Calculated properties

[rev-vdW-DF2] CuFeOTe (P4/nmm): mean atomic volume = 18.0 Å³ per atom
[SevenNet-l3i5+D3(BJ) (machine-learned potential)] AuTeI (P2_1/c), -3% (010) biaxial strain (remark: doubtful: it relaxed to a cell whose proportions differ from the given one's by over 8%): mean atomic volume = 29.8 Å³ per atom [experiment: unstrained AuTeI (P21/c): volume = 32.36 Å³/atom (diffraction)]
[DFT (PBEsol)] ordered Ge2.5Si0.5N4 (I-4), -4.5% (100) biaxial strain: mean atomic volume = 10.6 Å³ per atom
[r2SCAN+rVV10] Al2B3N4P (R3m): mean atomic volume = 9.0 Å³ per atom
[r2SCAN meta-GGA] Ca3Au8 (Im-3m): mean atomic volume = 22.4 Å³ per atom
[DFT-LDA] CuSiO3 (Pmn2_1), under 1 GPa: mean atomic volume = 11.2 Å³ per atom [experiment: CuSiO3 (R-3) at ambient pressure: volume = 15.50 Å³/atom (diffraction)]
[WC] ScTaO4 (Cmmm): mean atomic volume = 11.8 Å³ per atom
[r2SCAN meta-GGA] B2 NiMn (Pm-3m), +2% (001) biaxial strain: mean atomic volume = 12.7 Å³ per atom [experiment: unstrained NiMn (Pm-3m): volume = 13.23 Å³/atom (diffraction)]
[DFT (PBE)] Al3Ga3WO12 (R3), at 6 GPa: mean atomic volume = 9.6 Å³ per atom
[DFT (PBE)] ZrAl2Sn (Pmm2): mean atomic volume = 20.2 Å³ per atom
[DFT (PBEsol)] HfVN2 (P4/mmm), magnetic ordering: ferromagnetic: mean atomic volume = 10.1 Å³ per atom
[DFT (PBE)] ZrTa2N3 (C2/m), uniaxial strain ε = +1.5% along [001]: mean atomic volume = 11.2 Å³ per atom
[MACE-MPA-0 (machine-learned potential)] CdS (P6_3mc), uniaxial strain ε = +0.75% along [0001]: mean atomic volume = 26.4 Å³ per atom [experiment: unstrained CdS (F-43m): volume = 24.81 Å³/atom (diffraction)]
[r2SCAN meta-GGA] AlN (F-43m), -0.8% (001) biaxial strain: mean atomic volume = 10.3 Å³ per atom [experiment: unstrained AlN (P63mc): volume = 10.43 Å³/atom (diffraction)]
[DFT (PBE)] YB5C (P4mm): mean atomic volume = 9.5 Å³ per atom
[DFT (PBE)] Ni2H (R-3m), magnetic ordering: ferromagnetic: mean atomic volume = 7.9 Å³ per atom
[non-SCC DFTB (tight binding)] 2H-SiC (P6_3mc): mean atomic volume = 10.6 Å³ per atom [experiment: volume = 10.34 Å³/atom (diffraction)]
[PET-OMat-S (machine-learned potential)] Li2InHg (Fm-3m), at 2 GPa: mean atomic volume = 17.7 Å³ per atom
[WC] spinel CdAl2O4: mean atomic volume = 10.6 Å³ per atom
[SevenNet-0 (machine-learned potential)] MgCdGe (I-4m2) (remark: doubtful: it relaxed to a cell whose proportions differ from the given one's by over 8%): mean atomic volume = 23.6 Å³ per atom
[DFT-LDA] InGa2Al2P5 (Imm2), -3.6% (010) biaxial strain: mean atomic volume = 19.9 Å³ per atom
[DFT (PBEsol)] PbSn4S5 (I4/mmm): mean atomic volume = 24.0 Å³ per atom
[DFT (PBEsol)] CdMgSSe (P3m1): mean atomic volume = 25.4 Å³ per atom
[DFT-LDA] SnS2 (P4_2/mnm): mean atomic volume = 23.3 Å³ per atom
[DFT (PBE)] WRu2Al (Fm-3m): mean atomic volume = 14.4 Å³ per atom
[DFT (PBEsol)] cubic GeS (Fm-3m): mean atomic volume = 19.0 Å³ per atom [experiment: GeS (Pnma): volume = 20.48 Å³/atom (diffraction)]
[DFT (PBEsol)] CaWO3 (Pm-3m): mean atomic volume = 12.2 Å³ per atom
[Stillinger-Weber (force field)] wurtzite HgTe (P63mc), +0.75% biaxial strain in the (11-20) plane: mean atomic volume = 33.9 Å³ per atom [experiment: unstrained HgTe (F-43m): volume = 34.01 Å³/atom (diffraction)]
[SevenNet-l3i5 (machine-learned potential)] ZnSiO3 (Pmn2_1): mean atomic volume = 14.2 Å³ per atom [experiment: ZnSiO3 (C2/c): volume = 11.05 Å³/atom (diffraction)]
[DFT (PBEsol)] Sc2PdO3S (P-6m2): mean atomic volume = 14.3 Å³ per atom
[PBE+U] GdInO3 (P6_3cm): mean atomic volume = 14.9 Å³ per atom [experiment: volume = 14.27 Å³/atom (273 K, diffraction)]
[PET-OMat-S (machine-learned potential)] FeCo3 (P4/mmm), -1% (100) biaxial strain: mean atomic volume = 11.0 Å³ per atom